Formula & Symmetry & Case & Theory & Remark & Highest phonon wavenumber at q = 0 (without LO–TO splitting) [cm⁻¹] & experiment \\
\hline
Y2O2S & P-3m1 & on the lattice of Bi2O2S & r2SCAN & without LO-TO splitting & 433 & - \\
Y$_{3}$Au$_{2}$In & P4/mmm & under biaxial strain of -2% in the (100) plane & PET-OMat-S (machine-learned potential) & without LO-TO splitting & 166 & - \\
LaNi2In2B & P4/mmm & - & PBEsol & without LO-TO splitting & 390 & - \\
SrHfP2 & R-3m & - & PET-MAD-S 1.6 (machine-learned potential) & without LO-TO splitting & 340 & - \\
Rb2CaThS4 & P2/m & - & r2SCAN & without LO-TO splitting & 292 & - \\
Y2AlSi2 & Immm & -1% biaxial strain in the (001) plane & HISS & without LO-TO splitting & 419 & - \\
Rb$_{4}$Li$_{2}$BiSb & Amm2 & -3% uniaxial deformation along [001] & PET-OMat-S (machine-learned potential) & without LO-TO splitting & 424 & - \\
Ta$_{6}$Te$_{3}$S & Amm2 & -2% uniaxial deformation along [010] & rVV10 & without LO-TO splitting & 284 & - \\
MgY$_{2}$O$_{4}$ & Imma & - & HSE06 & without LO-TO splitting & 666 & - \\
Mg5Ni & P4/mmm & - & PBEsol & without LO-TO splitting & 288 & - \\
Cd$_{2}$Zn$_{3}$Se$_{3}$Te$_{2}$ & R3m & under biaxial strain of -1% in the (11$\bar{2}$0) plane & Stillinger-Weber (force field) & without LO-TO splitting & 317 & - \\
BaMg$_{2}$In$_{2}$ & I4/mmm & at the lattice parameters of BaMg$_{2}$Au$_{2}$ & HSE12s & without LO-TO splitting & 262 & - \\
AlB$_{3}$N$_{3}$Sb & Cm & - & PET-OMat-S (machine-learned potential) & without LO-TO splitting & 1153 & - \\
SnHf3O8 & Immm & - & r2SCAN & without LO-TO splitting & 792 & - \\
BiSbTe$_{3}$ & P2/m & - & r2SCAN+D3(BJ) & without LO-TO splitting & 162 & BiSbTe3 (alloy, R-3m): highest zone-centre phonon 155.5 cm⁻¹ (Raman) \\
Ba$_{3}$SSe$_{2}$ & Immm & - & PET-OMAD-S (machine-learned potential) & without LO-TO splitting & 173 & - \\
ZnHg$_{3}$Te$_{4}$ & Amm2 & - & AM05 & without LO-TO splitting & 166 & - \\
LiCdPTe4 & I-4 & - & HSE06 & without LO-TO splitting & 374 & - \\
KCuCl$_{2}$ & I$\bar{4}$2d & under biaxial strain of +1.5% in the (001) plane & r2SCAN+D4 & without LO-TO splitting & 261 & - \\
Pb$_{4}$CdS$_{5}$ & R$\bar{3}$m & - & PET-OMAD-S (machine-learned potential) & without LO-TO splitting & 238 & - \\
MgZrIrTl & F$\bar{4}$3m & - & PBEsol & without LO-TO splitting & 282 & - \\
SrAl$_{2}$Te$_{4}$ & P4/nbm & under biaxial strain of -3% in the (110) plane & r2SCAN & without LO-TO splitting & 378 & - \\
TaOsRh$_{2}$ & P4/mmm & - & PBEsol & doubtful: differences from other cells or methods may come from unequal k-meshes, smearings or other settings; without LO-TO splitting & 226 & - \\
Ba2Bi3 & Immm & +2% biaxial strain in the (001) plane, other dimensions held & r2SCAN & without LO-TO splitting & 97 & - \\
Sc$_{2}$TaAsO$_{8}$ & Cmmm & - & PBEsol & without LO-TO splitting & 820 & - \\
LN-type zinc metastannate & - & - & r2SCAN+D3(BJ) & without LO-TO splitting & 709 & - \\
Fe$_{4}$Ag$_{5}$ & I4/mmm & at the lattice parameters of Fe$_{4}$Pt$_{5}$ & EAM (force field) & without LO-TO splitting & 302 & - \\
ZrTiSe4 & P2/m & -3% uniaxial strain along [010] & r2SCAN+D3(BJ) & without LO-TO splitting & 298 & - \\
Fe$_{3}$Ni$_{2}$ & C2/m & - & HSE06 & without LO-TO splitting & 272 & - \\
SnBr2I2 & C2/c & at 1.5 GPa & LDA & without LO-TO splitting & 250 & - \\
LaZn$_{2}$Al$_{2}$ & I4/mmm & - & LDA & without LO-TO splitting & 272 & - \\
MgZnSi$_{2}$P$_{4}$ & I$\bar{4}$ & - & r2SCAN & without LO-TO splitting & 481 & - \\